{"compound": "RuPt3Al4", "space_group": "P4/mmm", "method": "HSE06", "elastic stiffness coefficient c33 [GPa]": 270.6, "elastic stiffness coefficient c44 [GPa]": 95.46, "Poisson's ratio (Voigt–Reuss–Hill average)": 0.317, "speed of sound (longitudinal, polycrystalline) [km s⁻¹]": 5.282, "transverse elastic wave velocity in the polycrystal [km s⁻¹]": 2.733, "elastic-constant Debye temperature TD [K]": 378.3}
{"compound": "EuAu", "space_group": "Cmcm", "system": "-1.6% biaxial strain in the (001) plane", "method": "PET-OMat-S (machine-learned potential)", "cell volume per atom [Å^3/atom]": 27.4}
{"compound": "ZrAl3-type Pd3In", "system": "+1.5% uniaxial strain along [001]", "method": "r2SCAN", "remark": "doubtful: the average over energy may be far from the value at the Fermi level itself, and can even change the other way", "electronic DOS in a window of about ±0.2 eV centered on the Fermi energy [states/eV per atom]": 0.364}
{"compound": "Hf1 La2 Mg1 O6", "space_group": "R3", "method": "SevenNet-l3i5 (machine-learned potential)", "formation energy [eV per atom]": -3.35}
{"compound": "ordered Si0.5Sn0.5", "space_group": "P3m1", "method": "r2SCAN", "cell volume per atom [Å^3/atom]": 27.2}
{"compound": "HgGa2S2Se2", "space_group": "P1", "method": "SevenNet-l3i5 (machine-learned potential)", "formation energy [eV per atom]": -0.52}
{"compound": "Ir1 Mn7", "space_group": "Fm-3m", "method": "r2SCAN", "remark": "doubtful: the cell isn't fully relaxed", "electronic DOS in a window of about ±0.2 eV centered on the Fermi energy [states/eV per atom]": 1.264, "degree of spin polarisation around EF [%]": -8.78, "largest atomic spin magnetic moment [μB]": 2.142}
{"compound": "Hf7 Mo1", "space_group": "P4/mmm", "method": "r2SCAN", "electronic DOS in a window of about ±0.2 eV centered on the Fermi energy [states/eV per atom]": 1.540}
{"compound": "CrPt2Ga", "space_group": "P4/mmm", "method": "LDA", "remark": "doubtful: it includes the strain energy of another functional's geometry", "formation energy [eV per atom]": -0.28}
{"compound": "Hf1 Mn2 Ni9", "space_group": "P4/mmm", "system": "+1.5% uniaxial strain along [100], other dimensions held", "method": "r2SCAN", "magnetic moment per atom [μ_B/atom]": 0.94}
{"compound": "As2 Cu1 Ni1 Sr2", "space_group": "P-6m2", "method": "MACE-MPA-0 (machine-learned potential)", "elastic stiffness coefficient c44 [GPa]": 32.78, "Poisson's ratio (Voigt–Reuss–Hill average)": 0.236, "speed of sound (longitudinal, polycrystalline) [km s⁻¹]": 4.463, "transverse elastic wave velocity in the polycrystal [km s⁻¹]": 2.625, "elastic-constant Debye temperature TD [K]": 308.0}
{"compound": "Hg1 Pb3 Se2 Te2", "space_group": "Amm2", "method": "r2SCAN", "computed E_gap [eV]": 0.47}
{"compound": "Nb1 Pt2 Se3 Te3", "space_group": "Cm", "system": "at 4 GPa", "method": "HSE06", "remark": "doubtful: the average over energy may be far from the value at the Fermi level itself, and can even change the other way", "electronic DOS in a window of about ±0.2 eV centered on the Fermi energy [states/eV per atom]": 0.379}
{"compound": "As1 P2 S6 Tl1", "space_group": "P21", "method": "MN15", "computed min. direct gap [eV]": 4.096}
{"compound": "chalcopyrite silver aluminum ditelluride", "experiment": "volume 29.31 Å³/atom (diffraction)", "method": "PBEsol+D3(BJ)", "cell volume per atom [Å^3/atom]": 28.8}
{"compound": "C4H10F4GeS2", "space_group": "P21/c", "system": "at 3 GPa", "method": "r2SCAN+D3(BJ)", "remark": "without LO-TO splitting", "top zone-centre optical mode [cm^-1]": 3212}
{"compound": "Al2 Co2 Cu1 Hf1 Ir2", "space_group": "P-4m2", "method": "HSE06", "computed E_gap [eV]": 0.00}
{"compound": "diiron silicide", "space_group": "P-3m1", "system": "+0.5% biaxial strain in the (0001) plane", "method": "MACE-MPA-0 (machine-learned potential)", "E_strain [meV per atom]": 0.788, "mean biaxial stress (tension positive) [GPa]": 2.275}
{"compound": "La2Al2Pb3Ge", "space_group": "P3m1", "system": "-0.8% uniaxial strain along [11-20]", "method": "HSE06", "computed E_gap [eV]": 0.00}
{"compound": "Hf3 P2 Sc1", "space_group": "P-4m2", "method": "PET-OMat-S (machine-learned potential)", "formation energy [eV per atom]": -0.87}
{"compound": "Co3 Mo1", "space_group": "I4/mmm", "system": "on the lattice of MoPt3", "method": "r2SCAN", "remark": "doubtful", "magnetic moment per atom [μ_B/atom]": 1.16}
{"compound": "CaBe2Ge2-type YIr2Si2", "system": "+2.4% uniaxial strain along [001]", "method": "revTPSS", "electronic DOS in a window of about ±0.2 eV centered on the Fermi energy [states/eV per atom]": 0.539}
{"compound": "C2 N4 O4 S3", "space_group": "C2/c", "experiment": "volume 15.61 Å³/atom (293 K, diffraction)", "method": "rVV10", "cell volume per atom [Å^3/atom]": 14.8}
{"compound": "Ru1 Si1 Zr1", "space_group": "P-62m", "method": "vdW-DF-C09", "remark": "doubtful: it includes the strain energy of another functional's geometry", "formation energy [eV per atom]": -0.96}
{"compound": "Ba2ScTaO6", "space_group": "Pmm2", "method": "MACE-MPA-0+D3(BJ) (machine-learned potential)", "formation energy [eV per atom]": -3.36}
{"compound": "As1 Bi1 Rb2 Sn2", "space_group": "P3m1", "method": "PBEsol", "lowest zone-center optical phonon frequency (negative if imaginary) [cm^-1]": 28.66}
{"compound": "Ag5 Zn3", "space_group": "P2/m", "method": "MACE-MPA-0 (machine-learned potential)", "remark": "without LO-TO splitting", "top zone-centre optical mode [cm^-1]": 154}
{"compound": "dicopper telluride", "space_group": "Cmcm", "system": "+1% biaxial strain in the (010) plane", "method": "rVV10", "electronic DOS in a window of about ±0.2 eV centered on the Fermi energy [states/eV per atom]": 0.450, "E_strain [meV per atom]": 0.433, "mean biaxial stress (tension positive) [GPa]": 0.318}
{"compound": "S1 Se7 Sn3 Ti1", "space_group": "P3m1", "system": "at 3 GPa", "method": "r2SCAN+D3(BJ)", "cell volume per atom [Å^3/atom]": 23.0}
{"compound": "C16H8F6O6S2", "space_group": "P-1", "system": "at 0.5 GPa", "method": "LDA", "computed E_gap [eV]": 1.89}
{"compound": "Al1 Ir2 Ta2", "space_group": "P4/mbm", "system": "on the lattice of Ta2Co2Al", "method": "PBEsol", "electronic DOS in a window of about ±0.2 eV centered on the Fermi energy [states/eV per atom]": 0.477}
{"compound": "Au1 P1 Pt5", "space_group": "P4/mmm", "method": "MS1", "computed E_gap [eV]": 0.00}